Computed values

YZnNiGe2 (No. 119), (100) slab, 6.0-Å-thick slab / BEEF-vdW (remark: doubtful) / N(E) within ~0.2 eV of EF 0.585 states/eV per atom
HfCu2 (No. 191), (10-11) slab, 6.7-Å-thick slab / DFT (r2SCAN) / N(E) within ~0.2 eV of EF 0.715 states/eV per atom
FeIr5 (No. 8), (010) slab, 5.4-Å-thick slab / DFT-PBEsol / N(E) within ~0.2 eV of EF 1.442 states/eV per atom / spin polarization near the Fermi level 2.85 % / maximum site-projected spin moment 2.848 μB
HfAuN (No. 139) / optB88-vdW / N(E) within ~0.2 eV of EF 0.242 states/eV per atom
Mo2Ru3Ni (P3m1), (11-20) surface, 8.1 Å film / vdW-DF3-opt1 / N(E) within ~0.2 eV of EF 1.197 states/eV per atom
Zr3NbN3 (No. 63), (001) slab, 11.5-Å-thick slab / DFT (r2SCAN) / N(E) within ~0.2 eV of EF 0.525 states/eV per atom
PtAu5 (Cmmm) / OFR2 / N(E) within ~0.2 eV of EF 0.313 states/eV per atom
CaRh2GaSi (I4mm), (100) surface, 8.2 Å film / MS0 / N(E) within ~0.2 eV of EF 0.549 states/eV per atom
SnTe2 (No. 164), (0001) slab, 11.3-Å-thick slab / DFT-PBEsol / N(E) within ~0.2 eV of EF 0.398 states/eV per atom
TaCo2B4 (No. 71), (001) slab, 12.4-Å-thick slab / HISS / N(E) within ~0.2 eV of EF 0.286 states/eV per atom
TaRu2Fe (No. 225), (110) slab, 8.6-Å-thick slab / DFT-PBEsol / N(E) within ~0.2 eV of EF 0.896 states/eV per atom / spin polarization near the Fermi level -11.28 % / maximum site-projected spin moment 3.007 μB
Fe2PdNi6, (001) thin film, ~7 Å thick, indexed on the ordered crystal's axes, outermost Ni replaced by Pt / DFT (LDA) / N(E) within ~0.2 eV of EF 1.083 states/eV per atom / spin polarization near the Fermi level -65.59 % / maximum site-projected spin moment 2.921 μB
TiAu2Al, (110) film, about 9 Å thick, with Ga for the outermost Al / DFT (r2SCAN) / N(E) within ~0.2 eV of EF 0.544 states/eV per atom / spin polarization near the Fermi level 35.37 % / maximum site-projected spin moment 1.081 μB
AgCu3Ni2Sn2 (No. 166) / BEEF-vdW / N(E) within ~0.2 eV of EF 0.360 states/eV per atom
Zn2InAl2, (100) thin film, ~10 Å thick, indexed on the ordered crystal's axes, outermost In replaced by Tl / DFT (r2SCAN) / N(E) within ~0.2 eV of EF 0.378 states/eV per atom
TiRuRhZn (F-43m), (110) surface, 8.5 Å film / r2SCAN+SOC / N(E) within ~0.2 eV of EF 0.559 states/eV per atom
Cu2Al5 (No. 139), (110) slab, 9.9-Å-thick slab / DFT (r2SCAN) / N(E) within ~0.2 eV of EF 0.377 states/eV per atom
ScZrBi, (001) thin film, slab thickness of about 8 Å, surface indexed in the ordered cell / DFT-PBEsol / N(E) within ~0.2 eV of EF 0.859 states/eV per atom
ZrNiSi2 (No. 63) / DFT-PBEsol / N(E) within ~0.2 eV of EF 0.216 states/eV per atom
Pd5Sn (No. 65) / r2SCAN-L / N(E) within ~0.2 eV of EF 0.612 states/eV per atom
WPtCu (P4/nmm), (100) surface, 5.5 Å film / vdW-DF / N(E) within ~0.2 eV of EF 0.613 states/eV per atom
ErPt (No. 62) / TASK / N(E) within ~0.2 eV of EF 1.645 states/eV per atom / spin polarization near the Fermi level -71.44 % / maximum site-projected spin moment 2.743 μB; vs lab value: ordered moment 8.1 μB (polycrystal, for Er, 4.2 K, neutron diffraction)
BaAuO2 (No. 194), (11-20) slab, 10.5-Å-thick slab / r2SCAN+D3(BJ) (remark: doubtful: a missing or small moment may come from starting with too little spin, or none) / N(E) within ~0.2 eV of EF 1.618 states/eV per atom
UAu2 (No. 191), (10-10) slab, 12.4-Å-thick slab / GAM (remark: not the ground state) / N(E) within ~0.2 eV of EF 1.635 states/eV per atom / spin polarization near the Fermi level 69.36 % / maximum site-projected spin moment 3.260 μB